With HSE06, we obtain for BLiO$_{3}$Sr in P2$_{1}$/c, No. 14 an a of 6.600 Å, a c of 7.798 Å and a β angle of 123.79 deg. Experiment gives it a = 6.476, b = 6.684 Å (diffraction, on the paper's own axes). With rev-vdW-DF2, we obtain for PbCu2O2 in C2/c an a of 8.170 Å, a cell length b of 8.351 Å, a c of 6.077 Å and a β angle of 132.66 deg. Measurements on it find a = 8.223, b = 8.289, c = 6.015 Å (diffraction, on the paper's own axes). Calculations on Mg$_{3}$N$_{4}$SiSr in I4$_{1}$/a, No. 88 with B3LYP yield an a of 11.592 Å and a c of 13.561 Å. Experimentally, it has a = 11.495, c = 13.512 Å (293 K, diffraction). Calculations on sodalite-type Al$_{6}$Ca$_{4}$O$_{16}$W in I-43m, No. 217 with HSEsol yield an a of 9.317 Å. When Al6Ca4O16W (I-43m) is measured, a = 9.29 Å (diffraction). Calculations on AsNb$_{2}$Rb$_{3}$Se$_{11}$ in Cc, No. 9 with HSE06+D3 yield an a of 14.802 Å, a cell length b of 12.898 Å, a c of 9.840 Å and a β angle of 100.00 deg. Calculations on L12 Al$_{3}$Sc with r2SCAN yield an a of 4.086 Å. Experiment gives it a = 4.1 Å (Cu3Au type). With r²SCAN0, we obtain for chalcopyrite As$_{2}$CdSi in I-42d, No. 122 an a of 5.886 Å and a c of 10.889 Å. Experiment gives it a = 5.884, c = 10.882 Å (chalcopyrite, 298 K). With vdW-DF2, we obtain for cubic CeO$_{2}$ an a of 5.587 Å. In the lab, CeO2 (Fm-3m) shows a = 5.413 Å (fluorite, powder, XRD). Calculations on K2Ce(PO4)2 in I41/amd with r²SCANh yield an a of 6.833 Å and a c of 17.674 Å. In the lab, it shows a = 7.032, c = 16.68 Å (diffraction). With RPBE, we obtain for Ga2SnGeS6 in Fdd2 an a of 7.434 Å, a cell length b of 46.970 Å and a c of 12.508 Å. Experimentally, it has a = 7.229, b = 45.366, c = 11.607 Å (298 K, diffraction, on the paper's own axes). Calculations on Mn$_{3}$Sn in P6$_{3}$/mmc, No. 194 with HSE06+D3 (remark: D3 may have made this false) yield an a of 5.854 Å and a c of 4.704 Å. Experiment gives it a = 5.66, c = 4.52 Å (Ni3Sn (D0_19) type, single-phase alloy near 21.4 at.% Sn, X-ray diffraction). Calculations on Ru3Sn7 in Im-3m with PBE yield an a of 9.473 Å. When Ru3Sn7 (Im-3m) is measured, a = 9.353 Å (293 K, diffraction). Calculations on antifluorite Li$_{2}$Se in Fm-3m, No. 225 with r²SCAN0 yield an a of 5.969 Å. Experiment gives it a = 6.005 Å (antifluorite). With r2SCAN, we obtain for Cu3Au-type Pd$_{3}$Sn an a of 4.002 Å. In experiments on it, a = 3.97 Å (cubic (fcc)). With LAK, we obtain for CaMg$_{2}$ in P6$_{3}$/mmc, No. 194 an a of 6.230 Å and a c of 10.014 Å. Experimentally, CaMg2 (P63/mmc) has a = 6.2, c = 10.2 Å (C14). Calculations on CsCl-type CoTi with rev-vdW-DF2 yield an a of 2.959 Å. Measurements on it find a = 2.994 Å (bcc, 298 K). With r²SCAN+D4, we obtain for CsO$_{3}$V in Pbcm, No. 57 an a of 5.418 Å, a cell length b of 12.214 Å and a c of 5.772 Å. As measured, it has a = 5.393, b = 12.249, c = 5.786 Å (diffraction, on the paper's own axes). Calculations on BaFeSi4O10 in P4/ncc with PBE0 yield an a of 7.539 Å and a c of 16.287 Å. Experimentally, BaFeSi4O10 (P4/ncc) has a = 7.495, c = 16.05 Å (gillespite, X-ray diffraction). With revPBE+D3, we obtain for LiI in Fm-3m an a of 5.810 Å. As measured, it has a = 6 Å (rock salt, X-ray diffraction). Calculations on BaGa$_{4}$Se$_{7}$ in Pc, No. 7 with vdW-DF-cx yield an a of 7.637 Å, a cell length b of 6.517 Å, a c of 14.659 Å and a β angle of 121.17 deg. In the lab, it shows a = 7.625, b = 6.511, c = 14.702 Å (X-ray diffraction, on the paper's own axes). With vdW-DF-cx, we obtain for L21 AlPd$_{2}$Zr an a of 6.397 Å. In experiments on it, a = 6.406 Å (polycrystal, powder XRD). Calculations on hexagonal Br$_{3}$La in P6$_{3}$/m, No. 176 with AM05 yield an a of 8.012 Å and a c of 4.456 Å. Experimentally, Br3La (P63/m) has a = 7.97, c = 4.51 Å (Y(OH)3 type). Calculations on Al$_{2}$NiY in Cmcm, No. 63 with PBE yield an a of 4.057 Å, a cell length b of 10.279 Å and a c of 6.876 Å. With HSE06, we obtain for Cl$_{3}$V in R-3, No. 148 an a of 6.147 Å and a c of 20.209 Å. In experiments on it, a = 6.045 Å (FeCl3 type, X-ray powder diffraction). Calculations on β′-AlNi$_{2}$Ti with r²SCAN+D4 yield an a of 5.832 Å. When it is measured, a = 5.85 Å (L2_1 (Heusler)). Calculations on Mn$_{2}$O$_{4}$Zn in I4$_{1}$/amd, No. 141 with r²SCANh yield an a of 5.692 Å and a c of 9.243 Å. In experiments on it, a = 5.72, c = 9.225 Å (tetragonal distorted spinel). Calculations on eulytine-type Bi$_{4}$Ge$_{3}$O$_{12}$ with r²SCAN0 yield an a of 10.505 Å. When it is measured, a = 10.52 Å. Calculations on InNaTe$_{2}$ in I4/mcm, No. 140 with PBE yield an a of 8.419 Å and a c of 7.274 Å. In experiments on it, a = 8.33 Å. Calculations on F$_{3}$Sb in Ama2, No. 40 with r²SCAN+rVV10 yield an a of 7.207 Å, a cell length b of 7.296 Å and a c of 4.722 Å. In the lab, F3Sb (Ama2) shows a = 7.26, b = 7.46, c = 4.95 Å (diffraction, on the paper's own axes). With r²SCAN+D4, we obtain for CsGdTe$_{3}$Zn in Cmcm, No. 63 an a of 4.428 Å, a cell length b of 16.899 Å and a c of 11.753 Å. Experiment gives it a = 4.416, b = 16.715, c = 11.699 Å (153 K, X-ray diffraction, on the paper's own axes). Calculations on vacancy-ordered double perovskite Rb2SnBr6 in Fm-3m with vdW-DF2 yield an a of 10.957 Å. Measurements on it find a = 10.6 Å (J1_1 (K2PtCl6 type), diffraction). With optB86b-vdW, we obtain for sodium bromate in No. 198 an a of 6.684 Å. Experiment gives it a = 6.69 Å (NaClO3 type).